When Cr1 Rb1 Se2 (No. 160) is calculated with HISS, the magnetic moment is 0.8 μB/atom.
When Ag3VTe4 (P-43m) is calculated with PBEsol, the hole mass (harmonic mean over directions) is 0.416 m_e, the shear modulus (Hill average) is 8.62 GPa, the Young's modulus (Hill average) is 22.82 GPa, the elastic constant C11 is 38.26 GPa and the elastic constant C12 is 13.18 GPa.
We ran PET-MAD-S 1.6 (machine-learned potential) on Ca3 O1 Si1 (No. 74) (uniaxial [010] strain of -1.2%) and found that its volume is 21 Å³/atom. Measurements on unstrained Ca3 O1 Si1 (Pnma) find a volume of 20.98 Å³/atom (diffraction).
When Al3 As1 Ga1 P3 (No. 156) is calculated with PBEsol (remark: without LO-TO splitting), the highest zone-center phonon is 439 cm-1.
We ran HSE06+D3 on CNH<sub>6</sub>F (No. 160) (biaxial ε<sub>∥</sub> = +0.5%, (0001) plane) and found that its volume is 8 Å³/atom.
When As2 Ga5 P1 Sb2 (No. 44) is calculated with PBEsol (remark: without LO-TO splitting), the highest zone-center phonon is 348 cm-1.
We ran LDA on Fe5 Ga1 (No. 65) (biaxial ε<sub>∥</sub> = -1.6%, (001) plane) and found that its magnetic moment is 1.8 μB/atom.
We ran PET-OMAD-S (machine-learned potential) on o-HfO<sub>2</sub> (No. 29) and found that its volume is 11 Å³/atom. As measured, HfO2 (P21/c) has a volume of 11.53 Å³/atom (diffraction).
When Au3Tl2InO6 (C2/m) is calculated with PBEsol, the elastic Debye temperature is 203.7 K.
When orthorhombic LaYO<sub>3</sub> (No. 62) is calculated with DD-RSH-CAM+SOC, the theoretical smallest direct gap is 7.717 eV.
We ran MACE-MPA-0 (machine-learned potential) on Ce4 Ge3 Mn4 Si1 (No. 107) (15 GPa) (remark: without LO-TO splitting) and found that its highest zone-center phonon is 390 cm-1.
When Ga2 S2 Se1 (No. 109) is calculated with r2SCAN, the elastic constant C44 is 24.41 GPa, the highest zone-centre vibration of the computed cell is 396.2 cm⁻¹, the Poisson's ratio (Hill average) is 0.217, the longitudinal speed of sound in a polycrystal is 4.050 km/s, the transverse speed of sound in a polycrystal is 2.434 km/s and the elastic Debye temperature is 274.4 K.
We ran r2SCAN on chalcopyrite AgGaTe<sub>2</sub> (uniaxial [110] strain of -1.5%) and found that its lowest optical phonon at the zone centre (negative if imaginary) is 30.02 cm⁻¹.
We ran r²SCAN+D3(BJ) on N4 Sc2 Sn1 Zn1 (No. 82) (remark: doubtful) and found that its hole mass (harmonic mean over directions) is 2.286 m_e.
When Lu1 Sb1 Te1 (No. 139) is calculated with PBEsol, the elastic constant C44 is 27.86 GPa, the Poisson's ratio (Hill average) is 0.275, the longitudinal speed of sound in a polycrystal is 3.621 km/s, the transverse speed of sound in a polycrystal is 2.018 km/s and the elastic Debye temperature is 225.2 K.
When In4GeP2S (I-42m) is calculated with mBEEF, the volume is 27 Å³/atom.
When Ba1 Fe1 Ru1 Se6 (No. 149) is calculated with r2SCAN (remark: doubtful: it relaxed to a cell whose proportions differ from the given one's by over 8%), the formation energy is -0.6 eV/atom.
When Al1 Hf1 Ir2 Y1 (No. 119) (at the lattice parameters of YTiIr<sub>2</sub>Al) is calculated with r2SCAN, the mean distance to the nearest neighbour is 2.657 Å and the mean distance from the Hf site to its 8 nearest neighbours is 2.701 Å.
When Cs1 F1 H2 Sr1 (No. 123) (biaxial ε<sub>∥</sub> = +2%, (001) plane) is calculated with OFR2, the volume is 23 Å³/atom.
When O6 Pb2 Ti1 Zr1 (No. 6) is calculated with PBEsol (remark: doubtful: the cell and its end members may not have kept one structure), the energy of mixing from PbTiO3 and PbZrO3 in the P21/m structure is 46.00 meV/atom.
We ran HSE06 on Lu1 O4 W1 (No. 13) and found that its density of states within about 0.4 eV of the Fermi level is 0.221 states/eV per atom.
When Mg1 Ni1 Y2 (No. 123) is calculated with HSE06 (remark: doubtful), the mean Fermi velocity is 4.891 10⁵ m/s.
When Cd2Al2Se5 (P-3m1) is calculated with HSE06+D3, the theoretical band gap is 1.3 eV.
We ran PBEsol on Ta2Nb2Pt (Cm) (+3.6% uniaxial strain along [010], other dimensions held) and found that its lowest optical phonon at the zone centre (negative if imaginary) is 90.91 cm⁻¹.
When Bi1 Li1 Rh1 Y1 (No. 216) is calculated with r²SCAN50, the theoretical band gap is 2.1 eV.
When Cs1 Fe1 Ge1 K1 Te4 (No. 23) is calculated with HSE06, the theoretical band gap is 1.2 eV.
We ran r2SCAN on Mo5 W1 (No. 65) and found that its volume is 16 Å³/atom.
When Li2Pd3O4 (Immm) is calculated with r2SCAN (remark: doubtful: two programs disagree under PBEsol), the electron effective mass is 1.91 m_e.
When ZnAl2SiP4 (I-42m) is calculated with r2SCAN, the volume is 20 Å³/atom.
When Cd2 Pb1 Se1 Te2 (No. 8) is calculated with LDA, the formation energy is -0.3 eV/atom.
When As1 Ga6 N1 P4 (No. 156) is calculated with PBEsol, the volume is 19 Å³/atom.
We ran PBEsol on Cd2 Hg1 Te4 Zn1 (No. 25) and found that its hole mass (harmonic mean over directions) is 0.084 m_e, its shear modulus (Hill average) is 15.94 GPa, its Young's modulus (Hill average) is 42.60 GPa, its Poisson's ratio (Hill average) is 0.336 and its longitudinal speed of sound in a polycrystal is 3.181 km/s.